Calculated properties

HfZrNiCo in F-43m, at the lattice parameters of HfZrRuCo / r2SCAN meta-GGA / C12 94.81 GPa / C44 57.70 GPa / largest local magnetic moment (spin contribution) 1.484 μB / VRH Poisson's ratio 0.317 / aggregate compressional wave velocity V_P 4.493 km s⁻¹ / polycrystalline shear wave velocity 2.327 km s⁻¹
MnTaMoIr in F-43m / r2SCAN meta-GGA (remark: doubtful) / C12 163.6 GPa / C44 127.1 GPa / largest local magnetic moment (spin contribution) 3.626 μB / VRH Poisson's ratio 0.286 / aggregate compressional wave velocity V_P 5.156 km s⁻¹ / polycrystalline shear wave velocity 2.822 km s⁻¹
CaCrRh2 in P4/mmm / GGA-PBEsol / C12 76.96 GPa / C13 103.7 GPa / C33 210.5 GPa / C44 53.45 GPa / largest local magnetic moment (spin contribution) 1.872 μB / VRH Poisson's ratio 0.318
Mn2GeSn in P4/mmm / DFT-LDA (remark: not the ground state; doubtful: it relaxed to a cell whose proportions differ from the given one's by over 8%) / C12 131.6 GPa / C13 124.8 GPa / C33 162.0 GPa / C44 12.12 GPa / largest local magnetic moment (spin contribution) 0.912 μB / magneto-crystalline anisotropy energy per atom (positive values indicate an easy axis) 0.013 meV/atom
rock-salt SrO in Fm-3m / AM05 (remark: doubtful) / C12 47.85 GPa / VRH Poisson's ratio 0.234 / aggregate compressional wave velocity V_P 5.738 km s⁻¹ [measured: C12 42 GPa (single crystal, 200 K), Poisson's ratio 0.235 (isotropic average of measured elastic constants), longitudinal speed of sound 5.771 km/s (rock salt, single crystal, 298 K, Hill average from single-crystal constants, ultrasonic pulse)]
Fe2CdSi in P4/mmm / GGA-PBEsol / C12 117.8 GPa / C13 116.4 GPa / C33 186.7 GPa / C44 99.64 GPa / largest local magnetic moment (spin contribution) 1.143 μB / VRH Poisson's ratio 0.281
VCo2Ga in Fm-3m / GGA-PBEsol / C12 186.8 GPa / C44 137.7 GPa / largest local magnetic moment (spin contribution) 0.914 μB / VRH Poisson's ratio 0.313 / aggregate compressional wave velocity V_P 6.379 km s⁻¹ / polycrystalline shear wave velocity 3.327 km s⁻¹
FeRhAl2 in P4/mmm / r2SCAN meta-GGA / C12 174.0 GPa / C13 134.7 GPa / C33 341.3 GPa / C44 132.8 GPa / largest local magnetic moment (spin contribution) 0.402 μB / VRH Poisson's ratio 0.275
Ni2Au in P-3m1, on the lattice of Rh2Au / r2SCAN meta-GGA / C12 90.24 GPa / C13 42.06 GPa / C33 75.57 GPa / C44 18.70 GPa / largest local magnetic moment (spin contribution) 0.814 μB / VRH Poisson's ratio 0.336
triiron silicide in Fm-3m / rVV10 / C12 174.0 GPa / C44 144.4 GPa / largest local magnetic moment (spin contribution) 2.466 μB / VRH Poisson's ratio 0.299 [measured: C12 156 GPa (single crystal, 293 K, ultrasonic), C44 135.55 GPa (DO3), ordered moment 1.2 μB (for Fe)]
Co in R-3m / GGA-PBEsol / C12 202.9 GPa / C13 132.3 GPa / C33 462.6 GPa / C44 106.8 GPa / largest local magnetic moment (spin contribution) 1.648 μB / VRH Poisson's ratio 0.300 [measured: Co (P63/mmc): Poisson's ratio 0.32 (single crystal, Voigt-Reuss average of measured single-crystal constants); Co (phase not stated): ordered moment 1.71 μB (for Co, net of 3d and 4s parts, neutron diffraction)]
VRhTe in F-43m / SOGGA / C12 127.4 GPa / C44 31.67 GPa / largest local magnetic moment (spin contribution) 1.894 μB / VRH Poisson's ratio 0.411 / aggregate compressional wave velocity V_P 4.573 km s⁻¹ / polycrystalline shear wave velocity 1.781 km s⁻¹